Calculated properties

PBE gives Li2TaNbO6 [R3, No. 146] (P = 7.5 GPa) a unit-cell edge length a of 5.160 Å, a cell parameter along the c axis of 13.81 Å, a crystallographic density Dx of 6.002 g/cm³, a mean NN distance of 1.931 Å, a distance from niobium to the closest atom in its first coordination shell of 1.891 Å and a d_max from Nb to its first coordination shell of 2.117 Å.
PBE gives Ho2Mn6Fe11 [R-3m] a unit-cell edge length a of 8.388 Å and a cell parameter along the c axis of 11.91 Å.
r2SCAN predicts that AgIn [P3m1] has a unit-cell edge length a of 3.216 Å, a cell parameter along the c axis of 9.439 Å, a crystallographic density Dx of 8.748 g/cm³, a mean NN distance of 2.905 Å, a distance from indium to the closest atom in its first coordination shell of 2.962 Å and a d_max from In to its first coordination shell of 3.247 Å.
PBEsol gives TiNiCu2Al8 [P422, No. 89] (+1.2% biaxial strain parallel to (110)) a unit-cell edge length a of 6.050 Å, a cell parameter along the c axis of 5.004 Å, a crystallographic density Dx of 4.077 g/cm³, a mean NN distance of 2.521 Å, a distance from copper to the closest atom in its first coordination shell of 2.502 Å and a d_max from Cu to its first coordination shell of 2.621 Å.
PBE predicts that GdRuNiSi2 [I-4m2, No. 119] (uniaxial [001] strain of +0.75%) has a unit-cell edge length a of 3.977 Å, a cell parameter along the c axis of 10.15 Å, a crystallographic density Dx of 7.724 g/cm³, a mean NN distance of 2.507 Å, a distance from silicon to the closest atom in its first coordination shell of 2.363 Å and a d_max from Si to its first coordination shell of 2.519 Å.
r2SCAN predicts that Ba3P [P6_3/mcm, No. 193] (P = 4 GPa) has a unit-cell edge length a of 6.851 Å, a cell parameter along the c axis of 7.393 Å, a crystallographic density Dx of 4.895 g/cm³, a mean NN distance of 3.054 Å, a distance from barium to the closest atom in its first coordination shell of 3.054 Å and a d_max from Ba to its first coordination shell of 3.054 Å.
PBEsol predicts that CoNiB [Ima2, No. 46] (-0.8% biaxial strain parallel to (001)) has a unit-cell edge length a of 4.124 Å, a length of lattice vector b of 4.877 Å, a cell parameter along the c axis of 4.959 Å, a crystallographic density Dx of 8.554 g/cm³, a mean NN distance of 2.084 Å and a distance from cobalt to the closest atom in its first coordination shell of 2.095 Å.
PBEsol gives Zr3P2S3 [P-62m, No. 189] (uniaxial [0001] strain of -1%) a unit-cell edge length a of 7.071 Å, a cell parameter along the c axis of 3.508 Å, a crystallographic density Dx of 4.721 g/cm³, a mean NN distance of 2.552 Å, a distance from zirconium to the closest atom in its first coordination shell of 2.475 Å and a d_max from Zr to its first coordination shell of 2.781 Å.
PBE gives CaGa2P2 [P6_3/mmc, No. 194] (+1.6% biaxial strain parallel to (0001)) a unit-cell edge length a of 3.931 Å, a cell parameter along the c axis of 16.40 Å, a crystallographic density Dx of 3.653 g/cm³, a mean NN distance of 2.568 Å, a distance from calcium to the closest atom in its first coordination shell of 2.945 Å and a d_max from Ca to its first coordination shell of 2.945 Å. As measured, unstrained CaGa2P2 (hexagonal, P63/mmc) has a = 3.824, c = 16.393 Å (single crystal, 200 K) and a density of 3.853 g/cm³ (single crystal, 200 K, X-ray density).
PBE predicts that C16 Zr2Ni [I4/mcm] (-1.6% biaxial strain in the (001) plane) has a unit-cell edge length a of 6.398 Å, a cell parameter along the c axis of 5.339 Å, a crystallographic density Dx of 7.329 g/cm³, a mean NN distance of 2.716 Å, a distance from nickel to the closest atom in its first coordination shell of 2.669 Å and a d_max from Ni to its first coordination shell of 2.739 Å. As measured, unstrained Zr2Ni (I4/mcm) has a density of 7.234 g/cm³ (single crystal, 293 K). As measured, unstrained Zr2Ni (I4/mcm) has a = 6.487, c = 5.266 Å (diffraction).
PBEsol predicts that Si2CGe [Cm, No. 8] has a unit-cell edge length a of 18.45 Å, a length of lattice vector b of 3.430 Å, a cell parameter along the c axis of 6.022 Å, a crystallographic density Dx of 3.895 g/cm³, a mean NN distance of 2.018 Å and a conventional unit cell angle β of 109.0 degrees.
r2SCAN gives SrZn2N2 [P2/m] (+0.8% uniaxial strain along [100]) a unit-cell edge length a of 4.106 Å, a length of lattice vector b of 3.392 Å, a cell parameter along the c axis of 5.593 Å, a crystallographic density Dx of 5.490 g/cm³, a mean NN distance of 2.095 Å and a distance from strontium to the closest atom in its first coordination shell of 2.663 Å.
PBE+U predicts that CaFe2As2O8 [P1, No. 1] has a unit-cell edge length a of 5.292 Å, a length of lattice vector b of 5.305 Å and a cell parameter along the c axis of 7.958 Å.
PBE+U predicts that K2Tl3FeO4 [Ibam] has a unit-cell edge length a of 6.503 Å, a length of lattice vector b of 14.16 Å and a cell parameter along the c axis of 12.26 Å.
PBE predicts that β-LiPb [Pm-3m] has a unit-cell edge length a of 3.564 Å, a crystallographic density Dx of 7.852 g/cm³ and a mean NN distance of 3.087 Å. Experiment gives LiPb (Pm-3m) a = 3.529 Å (CsCl (B2) type, powder, X-ray diffraction).
PBE predicts that Mn6InSb [P-6m2, No. 187] (NM calculation) has a unit-cell edge length a of 5.459 Å, a cell parameter along the c axis of 4.149 Å, a crystallographic density Dx of 8.778 g/cm³ and a mean NN distance of 2.481 Å.